| Compound | Symmetry | Case | Theory | Result | observed |
|---|---|---|---|---|---|
| CsCuSe2 | P21/c | (101) surface | DFT (r2SCAN) | E_surf 0.23 J m⁻² | - |
| AlCrO3 | R-3, rhombohedral | temperature: 300 | Boltzmann equation in PET-OMat, on a structure that the potential relaxed and DFT didn't | Tr(κ_L)/3 at 300 K (BTE, ML interatomic potential) 27.00 W/(m·K); lattice thermal conductivity along the most conductive direction at 300 K from the Boltzmann transport equation with a machine-learned potential 28.62 W/(m·K); lowest principal lattice thermal conductivity (LTC) at 300 K from a phonon BTE calculation with a machine learning potential (MLP) 26.19 W/(m·K); max-to-min anisotropy ratio of the phonon thermal conductivity at 300 K from BTE calculations with a machine-learned force field 1.09; average lattice thermal conductivity without isotope scattering at 300 K from the Boltzmann transport equation with a machine-learned interatomic potential 27.17 W/(m·K); average fractional linewidth Γ/ω at T = 300 K from the phonon BTE with an ML potential 0.71 % | - |
| NbIrGe | Pnma, orthorhombic | (101) surface plane | DFT (r2SCAN) | E_surf 2.18 J m⁻² | - |
| KNaTe | Pnma, orthorhombic | - | perturbation theory (r2SCAN) | electronic dielectric constant supplied to AMSET 4.0 | - |
| Li2SnSe3 | C2/m | - | hybrid DFT (HSE06) | computed minimum direct energy gap 1.62 eV; computed electronic band gap E_g with SOC included 1.40 eV | - |
| Mg2Ge3O8 | C2/m | - | DFT (r2SCAN) | density 4.92 g/cm³; energy relative to competing phases 94 meV per atom; cohesive energy E_c 5.04 eV/atom | - |
| AgZnGaSe3 | Cm, monoclinic | - | hybrid DFT (HSE06) | HSE06 lattice thermal conductivity in the a direction at 300 K from the phonon BTE 2.59 W/(m·K); b-axis lattice thermal conductivity at 300 K (HSE06, phonon BTE) 3.26 W/(m·K); lattice thermal conductivity along the c axis at 300 K (BTE, HSE06) 2.70 W/(m·K); phonon mean free path at 50% cumulative lattice thermal conductivity at 300 K (BTE, HSE06) 116.2 nm; mean lattice contribution to the thermal conductivity at 300 K with all elements monoisotopic (Boltzmann equation, HSE06) 2.87 W/(m·K); 4ph share of the total scattering rate of heat-carrying phonons at 300 K (HSE06 phonon BTE) 24.7 % | - |
| ZrOS | P213 | - | DFT (r2SCAN) | mean atomic volume 15.6 Å³ per atom | volume = 15.40 Å³/atom (diffraction) |